First-principles data

[r2SCAN] tetragonal ZrTi2N3 [I4/mmm], -2% biaxial strain in the (001) plane: volume = 10.2 Å³ per atom
[PBE] orthorhombic SnSi4C5 [Imm2], -4.5% biaxial strain in the (001) plane: volume = 10.8 Å³ per atom
[RPBE] monoclinic InSc2BN4 [Cm], -0.75% biaxial strain in the (010) plane (remark: doubtful: this method may have relaxed the cell to another structure than the given one): volume = 15.0 Å³ per atom
[PBE] inverse perovskite Sc3InC: volume = 18.9 Å³ per atom
[PBEsol] perovskite-type RbNbO3 [Amm2], +2.4% uniaxial strain along [001]: volume = 13.7 Å³ per atom; vs experiment: unstrained RbNbO3 (Amm2): volume 13.63 Å³/atom (300 K, diffraction)
[PBEsol] SnGeO4 [P2/c], -3.6% biaxial strain in the (100) plane: volume = 10.1 Å³ per atom
[PBE] orthorhombic SiGe [Imm2]: volume = 21.9 Å³ per atom
[PBEsol] D019 Ti3Ga, -1.5% uniaxial strain along [11-20]: volume = 15.6 Å³ per atom; vs experiment: unstrained Ti3Ga (P63/mmc): volume 16.54 Å³/atom (diffraction)